DFT results

When orthorhombic InVO3 [Pnma] is calculated with r2SCAN+U, the D_calc is 6.54 g/cm3 and the ΔE vs. competing phases is 56 meV atom⁻¹.
When monoclinic AgPtO2 (10-2) [P2/m] is calculated with r2SCAN (remark: may be polar), the surface formation energy is 1.01 J/m2.
When monoclinic V4Mo2O13 [C2/m] is calculated with r2SCAN+U, the shear elastic modulus is 57 GPa and the Young's modulus (Y) is 153 GPa.
We ran r2SCAN on hexagonal Er3Co2Ga4 (11-21) [P-6] and found that its surface formation energy is 1.38 J/m2.
We ran r2SCAN+rVV10 on tetragonal CuHgTe2 [I-42d] and found that its relative total energy ΔE in the α-NaFeO2 structure is 75 meV atom⁻¹.
We ran r2SCAN+U+rVV10 on triclinic Y2Ga2SnGe2O12 [P-1] (no spin) and found that its D_calc is 5.15 g/cm3.
When Zr3Si2 [P4/mbm] is calculated with r2SCAN, the V/N is 18.7 Å^3/atom.
We ran r2SCAN on tetragonal MgCdZn2Se4 [I-4] and found that its magnetic moment per atom is 0.00 μB per atom.
We ran HSE06 on monoclinic Zn2(BO3)(OH) [P21] and found that its theoretical direct band gap is 5.27 eV. Experimentally, it has a band gap of 5.33 eV (powder, 295 K, diffuse reflectance).
We ran r2SCAN on tetragonal CsRu2As2 [I4/mmm] and found that its D_calc is 6.60 g/cm3, its ΔE vs. competing phases is -78 meV atom⁻¹, its E_coh is 4.29 eV/atom and its density of states at the Fermi energy is 0.59 per eV per atom.
We ran HSE06 on rhombohedral MgTi2(PO4)3 [R-3c] and found that its theoretical band gap is 0.48 eV.
We ran r2SCAN on tetragonal Ca3BN3 [P4/mmm] and found that its shear elastic modulus is 31 GPa and its Young's modulus (Y) is 82 GPa.
When tetragonal Ba2Cu6P5 (107) [I4/mmm] is calculated with r2SCAN, the E_vac − EF is 4.10 eV.
When orthorhombic K2CuVS4 [Fddd] is calculated with r2SCAN, the D_calc is 2.69 g/cm3, the ΔE vs. competing phases is -13 meV atom⁻¹ and the E_coh is 3.96 eV/atom.
When the (100) surface of TlSeS [C2/c] is calculated with r2SCAN+rVV10, the surface formation energy is 0.21 J/m2.
When CsSnSeS2 [P-1] is calculated with r2SCAN+rVV10, the formation enthalpy is -0.86 eV/atom.
We ran r2SCAN on monoclinic Mg5ZnO6 [C2/m] and found that its shear elastic modulus is 122 GPa and its Young's modulus (Y) is 295 GPa.
When tetragonal Ti4NbN4 (310) [I4/m] is calculated with r2SCAN, the E_vac − EF is 3.01 eV.
We ran r2SCAN+U on monoclinic SrMn4O8 [C2/m] and found that its D_calc is 3.99 g/cm3 and its ΔE vs. competing phases is 28 meV atom⁻¹.
When C15 HfZn2 [Fd-3m] is calculated with r2SCAN, the maximum magnetic moment on an individual atom is 0.61 μB, the spontaneous magnetization is 0.25 T, the modulus of the electron spin polarization P(EF) is 5 % and the energy by which FM order is favored over the best competing order is 40 meV per magnetic atom.
We ran r2SCAN on triclinic YZr4O9 (10-1) [P1] (remark: may be polar) and found that its surface formation energy is 0.86 J/m2.
When cubic ZnBe3Te4 (100) [P-43m] is calculated with r2SCAN, the surface formation energy is 0.62 J/m2.
We ran r2SCAN on the (311) surface of ZrW2 [Fd-3m] and found that its E_vac − EF is 3.93 eV.
We ran PBEsol+DMFT at 600 K with a fixed double counting, paramagnetic on hexagonal HfMn2 [P63/mmc] and found that its DMFT gap in the paramagnetic phase is 0.0 eV, its mass renormalisation factor within DMFT is 2.72, its Sommerfeld constant per formula unit calculated within DMFT is 35.2 mJ/(mol K²), its largest instantaneous local magnetic moment along one axis from DMFT is 2.57 μB and its max. long-lived local moment mz (DMFT, PM phase) is 1.49 μB.
We ran HSE06 on orthorhombic Cr5O12 [Pbcn] and found that its theoretical direct band gap is 3.27 eV, its D_calc is 3.66 g/cm3 and its ΔE vs. competing phases is 103 meV atom⁻¹.
We ran r2SCAN on orthorhombic TmCoGa3 [Pnma] (remark: 4f moments left out; the magnetic order is undecided) and found that its magnetic moment per atom is 0.00 μB per atom.
When monoclinic FeSiB [C2/m] is calculated with r2SCAN, the V/N is 10.0 Å^3/atom.
We ran r2SCAN+rVV10 on trigonal GeTe2 [P-3m1] and found that its V/N is 27.1 Å^3/atom.
When the (113) surface of MnPd3Zn12 [P4/mmm] is calculated with PBEsol, the surface formation energy is 1.25 J/m2.
When the (114) surface of GdNi2B2 [I4/mmm] is calculated with r2SCAN, the surface formation energy is 1.84 J/m2.
When tetragonal SiS2 is calculated with HSE06, the theoretical direct band gap is 4.15 eV.
When TlPbSe2 [R-3m] is calculated with rev-vdW-DF2, the formation enthalpy is -0.39 eV/atom.